r2SCAN+D3(BJ) predicts that In3GaTe2SeS (P3m1) (1 + 1 superlattice) has a calculated density of 5.301 g/cm³, an average distance from each atom to its closest neighbor of 2.656 Å, an a-axis length of 4.065 Å, a length of lattice vector c of 17.08 Å, an average distance from Se to its 3 nearest neighbors of 2.564 Å and an average distance from S to its 3 nearest neighbors of 2.575 Å.

PBEsol gives rutile VO2 a heat of formation of -2.37 eV/atom. In the lab, it shows a formation enthalpy of -713 kJ/mol (tetragonal).

EAM (force field) predicts that Ti2CoCu (P4/nmm) has a V/N of 14.5 Å³/atom.

r²SCAN predicts that Ta2Nb2C2TeS (Pmm2) (1 + 1 superlattice) has a V/N of 14.9 Å³/atom.

PW91 gives NiAs-type MoN (P63/mmc) a V/N of 10.1 Å³/atom. Experimentally, MoN (P63mc) has a volume of 10.01 Å³/atom (diffraction).

LDA predicts that a sheet of BiSbSeTe2 (two layers, parallel, Te over Te) has a conduction band minimum below the vacuum level of 4.67 eV.

r²SCAN predicts that TiVSiGe (Pmmn) (1 + 1 superlattice) has an average distance from Ge to its 12 nearest neighbors of 2.783 Å.

r²SCAN gives Fe2Pt3PdNi2 (Pmm2) an electronic density of states near the Fermi level (within about 0.4 eV) of 0.652 states/eV per atom, a spin polarization P close to the Fermi level of -49.66 % and a maximum site-projected spin moment of 3.453 μB.

GW (G0W0@PBE) gives Sn4S2SeTe (Pm) a theoretical energy band gap of 0.50 eV.

PBE predicts that Zn4S2TeSe (P-4m2) (1 + 1 superlattice) has an electron band mass of 0.14 m₀.

rVV10 gives Sn2SSe (Pmn2_1) an electron band mass of 0.19 m₀.

PBE+D3(BJ) predicts that an ultrathin sheet of ScBiSe2Te (two layers, parallel, Te over a deeper Se) (remark: doubtful) has an ionisation energy of 6.18 eV.

PBEsol predicts that MnFeCo4Ni2 (P3m1) (1 + 1 superlattice) has a V/N of 10.4 Å³/atom.

PBE+D3(BJ) predicts that an ultrathin sheet of Sb2SeTe2 (two layers, parallel, Se over Te) (remark: doubtful) has a conduction band minimum below the vacuum level of 4.03 eV.

PBEsol+D3(BJ) gives an ultrathin sheet of GaSe (two layers, parallel, Se over Se) a theoretical lowest direct bandgap of 1.931 eV.

PBEsol predicts that Ge3Sn (P3m1) has an electronic density of states near the Fermi level (within about 0.4 eV) of 0.132 states/eV per atom.